Calculated properties

* Au4Pt2Ba in I4/mmm: r²SCAN N(E_F) with SOC 0.41 per eV per atom
* InScO3 in Pnma: r²SCAN absolute value of the nuclear quadrupole coupling constant of indium 239 MHz, maximum indium nuclear quadrupole resonance (NQR) frequency 39.4 MHz
* Ag7NbS6 in Pc: r2SCAN shifted to the HSE06 gap index of refraction for b-polarized light (589 nm) 3.16, index of refraction at 589 nm approximately perpendicular to the bc-plane 3.20, principal index of refraction at λ = 589 nm with vibration direction 6° from c 3.22
* AlScSe3 in Pnma: r2SCAN+rVV10 electron DOS mass m_de 3.1 m₀, CB effective density of states at 300 K 1.4e+20 per cm³, energy separation between the two lowest conduction bands 0.00 eV, hole effective mass m_p* 0.78 m₀, hole density-of-states effective mass 2.4 m₀, N_V (300 K) 9.5e+19 per cm³
* In3Ni2Ba2 in C2/m: r²SCAN barium electric field gradient (V_zz) -16.7 ×10²¹ V/m², η of the EFG at Ba 0.63, absolute value of the nuclear quadrupole coupling constant of barium 95.1 MHz, maximum barium nuclear quadrupole resonance (NQR) frequency 50.6 MHz, nickel electric field gradient (V_zz) 2.23 ×10²¹ V/m², η of the EFG at Ni 0.54
* GaHfCu2 in Fm-3m: r²SCAN N(E_F) with SOC 0.27 per eV per atom
* orthorhombic VSr2O4: HSE06 theoretical bandgap energy 2.73 eV; vs lab value: VSr2O4 (I4/mmm): band gap 0.2 eV (film, optical conductivity)
* Mo2K3O6F3 in P63/mmc: r²SCAN r2SCAN gap without SOC 4.24 eV
* SrCrAs2O8 in C2/m: r2SCAN+U highest spin moment in any atom-centred sphere 1.73 μB
* Ga5RhY in P4/mmm: r²SCAN interband part of Im ε(ω) at a photon energy of 3 eV 18, interband part of Im ε(ω) at a photon energy of 5 eV 9.3
* Pt2HfScLa2 in Ibam: r²SCAN volume-specific absorption cross-section σ_abs/V of a small sphere in H₂O (400–700 nm) 20 μm²/μm³, volume-specific absorption cross-section σ_abs/V of a small sphere in H₂O (700–1350 nm) 6.7 μm²/μm³
* Sr2Cu2AsP in P-6m2: r²SCAN mean atoms-in-molecules (AIM) charge on Sr 1.42 e, mean atoms-in-molecules (AIM) charge on Cu -0.10 e, mean atoms-in-molecules (AIM) charge on As -1.27 e, mean atoms-in-molecules (AIM) charge on P -1.38 e
* La7Co2Sn3 in Cmmm: r²SCAN cobalt electric field gradient (V_zz) -8.83 ×10²¹ V/m², η of the EFG at Co 0.47, absolute value of the nuclear quadrupole coupling constant of cobalt 89.7 MHz, maximum cobalt nuclear quadrupole resonance (NQR) frequency 18.8 MHz
* Rb8I4Br3Cl in R-3m: r2SCAN+rVV10 in-plane (ab) electron effective mass 0.38 m₀, electron mass parallel to the c-axis 0.36 m₀
* C13H8CuF3N2Se in C2/m: r2SCAN+rVV10 b-axis hole mass m_h,b 29 m₀, m_h* along a 49 m₀
* InRh3Zr2 in P-3m1: r²SCAN distance between the nearest zirconium and rhodium atoms 2.74 angstrom, distance between the nearest rhodium and indium atoms 2.78 angstrom